DFT results

| compound | space group | system | theory | remark | result | experiment |
|---|---|---|---|---|---|---|
| monoclinic zirconium cobalt silicide (Zr2Co3Si4) | P2_1/c | Nb substituting for Zr, 1 of 8 replaced | DFT-PBEsol | - | length of lattice vector a 7.256 Å; lattice constant b 6.728 Å; lattice constant c 5.145 Å; average distance from the dopant site to its 18 nearest neighbors 2.941 Å; change in cell volume per atom -0.775 % | - |
| (100) orthorhombic ordered In0.5Ga0.5N surface | Pmc2_1 | 8.3 Å thick layer | r2SCAN+SOC | - | electron affinity (EA) 4.54 eV | - |
| (110) tetragonal Nb-Ir compound Nb8Ir surface | I4/mmm | 6.8 Å thick layer | DFT (r2SCAN) | - | E_vac − EF 4.58 eV | - |
| orthorhombic CsIO3 (cesium iodate) | Pmn2_1 | - | MACE-MPA-0 (machine-learned potential) | - | mean atomic volume 22.1 Å³ per atom | CsIO3 (R3m): volume = 20.37 Å³/atom (296 K, diffraction) |
| Ag2HgSiSe3Te | Cm | (010) surface, 4.2 Å film | r2SCAN+SOC | - | computed minimum direct band gap 2.010 eV | - |
| tetragonal Fe-Co-Ni compound Fe3Co2Ni3 | P4mm | - | DFT-PBEsol | - | enthalpy of formation 0.02 eV atom⁻¹ | - |
| orthorhombic Al4TiGeO10 | Amm2 | neutral Al-site vacancy (site 2 of 2), 48-atom simulation cell | r2SCAN+D3(BJ) | - | total spin magnetic moment of the cell 3 Bohr magnetons; maximum spin magnetic moment on a single atom 0.696 Bohr magnetons | - |
| monoclinic Ga4Se3S2 | C2/m | - | hybrid DFT (HSE06) | doubtful: it includes the strain energy of another functional's geometry | enthalpy of formation -0.48 eV atom⁻¹ | - |
| ZrSnSSe3 | Pm | sheet, 2 layers | HSE06+D3 | - | computed Eg 1.35 eV | - |
| tetragonal manganese iron zinc nitride (MnFe2ZnN) | P4/mmm | - | DFT (r2SCAN) | - | mean density of states in a window of roughly ±0.4 eV centred on EF 0.508 states/eV per atom; degree of spin polarisation around EF -64.26 %; maximum spin magnetic moment on a single atom 3.228 Bohr magnetons | - |
| orthorhombic Co3NiSiGe | Pmn2_1 | neutral antisite Ni on the Co sublattice (next to 5 Co, 3 Ge, 3 Ni and 2 Si), 24-atom supercell, referenced to the pure elements | DFT (r2SCAN) | - | defect formation energy -0.20 eV | - |
| (100) tetragonal Zr-Ni-Ag compound Zr2Ni2Ag surface | P4/mbm | 10.5 Å thick layer | DFT-PBEsol | - | E_vac − EF 3.68 eV | - |
| monoclinic SnTeS4 | P2/m | sheet, thickness of 4 layers | HSE12s | - | electron affinity (EA) 5.02 eV | - |
| monoclinic calcium manganese rhenium oxide (Ca2Mn3ReO16) | Cm | - | rVV10 | - | bulk modulus K 25 GPa | - |
| cubic Ta-In compound Ta3In | Pm-3n | neutral Ta-site vacancy, 32-atom simulation cell | HISS | - | mean density of states in a window of roughly ±0.4 eV centred on EF 0.824 states/eV per atom | - |
| YAu8Al4 | C2/m | neutral H interstitial, 26-atom cell | DFT-PBEsol | - | mean density of states in a window of roughly ±0.4 eV centred on EF 0.321 states/eV per atom | - |
| rhombohedral Pt-Pd-Ni compound Pt2PdNi4 | R3m | - | DFT-PBEsol | - | computed Eg 0.00 eV | - |
| tetragonal lanthanum rhodium palladium silicide (LaRhPdSi2) | I-4m2 | - | r2SCAN+SOC | - | mean density of states in a window of roughly ±0.4 eV centred on EF 0.689 states/eV per atom | - |
| rhombohedral CdS (cadmium sulphide) | R3m | neutral interstitial H atom, 24-atom cell, S-rich growth conditions | DFT (LDA) | doubtful: it includes the strain energy of another functional's geometry | defect formation energy 1.54 eV | - |
| (010) orthorhombic Ti-Mo compound TiMo3 surface | Immm | 8.8 Å thick layer | DFT-PBEsol | - | E_surf 2.88 J/m² | - |
| monoclinic Mg3Cd2BeS3Te3 | Cm | - | PET-OMat-S+D3(BJ) (machine-learned potential) | - | bulk modulus K 48 GPa | - |
| rhombohedral Fe-Co-Ni compound Fe3CoNi3 | R3m | - | MACE-MPA-0 (machine-learned potential) | - | lowest zone-centre optic mode frequency (negative when imaginary) 54.41 1/cm | - |
| tetragonal rubidium palladium silver fluoride (Rb2PdAgF6) | I4/mmm | neutral Rb-site vacancy, 30-atom supercell, referenced to the pure elements | DFT (r2SCAN) | doubtful: it includes the strain energy of another functional's geometry | defect formation energy 4.13 eV | - |
| GaAl2N3 | Cc | - | DFT (r2SCAN) | - | mean atomic volume 10.7 Å³ per atom | - |